First-principles data

| crystal | symmetry | system | expt. | method | remark | result |
|---|---|---|---|---|---|---|
| YB6 | Pm-3m | Sr substituting for Y, 1 in 8 | - | r2SCAN | - | average DOS within approximately ±0.4 eV of the Fermi level 0.114 states/eV per atom |
| ZrHfO₄ (100) surface | I4̄m2 | slab thickness = 8.1 Å | - | HSE06@PBE | - | IP 7.96 eV |
| GeCrTe3 | - | neutral Te-on-Cr antisite in a sheet, 30-atom cell | - | PBE | - | WF 4.42 eV |
| RbKCu₂O₄ (010) surface | Amm2 | slab thickness = 7.0 Å | - | PBEsol | - | average nearest-neighbor distance ⟨dNN⟩ 2.018 angstrom; film thickness (nucleus to nucleus) 4.709 angstrom; minimum interatomic distance 1.817 angstrom |
| TaW₂CN₂ (010) surface | Amm2 | slab thickness = 4.4 Å | - | r2SCAN+rVV10 | - | calculated bandgap 0.00 eV |
| Mg2CdZnO4 | Pmm2 | neutral Zn vacancy, 32-atom cell, from the pure elements | - | LDA | doubtful: it includes the strain energy of another functional's geometry | ΔEf 4.77 eV |
| Sc₃InN₄ | R3̄m | - | - | PET-OMAD-S (machine-learned potential) | - | ΔEf -1.51 eV per atom |
| Al₄Ga₂As₃I₃ | Cm | - | - | PET-OMat-S (machine-learned potential) | doubtful: it includes the strain energy of another functional's geometry | ΔEf -0.20 eV per atom |
| GaAlN2 | P3m1 | neutral N vacancy (site 6 of 6), 48-atom cell, from the pure elements | - | PBEsol | - | ΔEf 3.89 eV |
| tellurite (TeO₂) | - | - | - | r2SCAN | - | electron effective mass 0.50 m₀ |
| Si₅C₃Ge₂ | Cm | - | - | r2SCAN+rVV10 | - | average DOS within approximately ±0.4 eV of the Fermi level 0.155 states/eV per atom |
| Th₃Al₂ | P4/mbm | yttrium on the thorium site (14-fold site), substitution level 1/18 | - | SevenNet-0 (machine-learned potential) | - | substitution energy E_sub -0.14 eV |
| Ga₂AlP₃ | P3m1 | neutral phosphorus monovacancy (next to 3 Al and 1 Ga), supercell size: 24 atoms, reference: pure elements | - | SevenNet-l3i5 (machine-learned potential) | - | ΔEf 3.74 eV |
| Hf₃SSe₂Te₃ | P3m1 | neutral selenium monovacancy (site 1 of 2), 36 atoms/cell | - | rev-vdW-DF2 | - | average DOS within approximately ±0.4 eV of the Fermi level 0.363 states/eV per atom |
| Sn₃ZnO₄ | Pmm2 | - | - | PBE+D3(BJ) | - | lattice parameter a 3.811 angstrom; b-axis lattice constant 7.773 angstrom; lattice constant c 4.703 angstrom |
| Hf3TiC4 | Cmmm | - | - | PBE | - | ΔEf -0.92 eV per atom |
| Si₂CGe (112̄0) surface | P3m1 | slab thickness = 5.3 Å | - | PBE | - | surface energy σ 1.02 J m-2 |
| stannite Cu₂HgSiTe₄ | - | neutral copper antisite on the mercury site, 32 atoms/cell | - | AM05 | - | calculated E_gap (HOMO-LUMO) 0.000 eV |
| Hf₃CN₂ | Immm | - | - | PET-OMat-S (machine-learned potential) | - | speed of sound (shear waves, polycrystal) 3.447 km s⁻¹; Debye characteristic temperature from elastic data 497.3 K |
| zircon-type YPO₄ (110) surface | - | slab thickness = 9.7 Å | - | LDA | - | E_vac − E_CBM 2.92 eV |
| InGaAlAs₃ | Imm2 | - | - | PBE+D3(BJ) | - | orientationally averaged effective hole mass (harmonic average) 0.095 m₀ |
| GeSi₂N₄ | Cc | boron on the germanium site, substitution level 1/4 | - | PBEsol | - | calculated largest gap near EF 3.294 eV; calculated E_gap (HOMO-LUMO) 0.000 eV |
| Pb₂TeS (112̄0) surface | R3̄m | slab thickness = 6.5 Å | - | HSE06 | - | calculated lowest direct band-gap energy E_dir 0.586 eV |
| B2 TiFe | - | - | formation enthalpy -45 kJ/mol (at 298 K, by solution calorimetry) | PBEsol | - | ΔEf -0.48 eV per atom |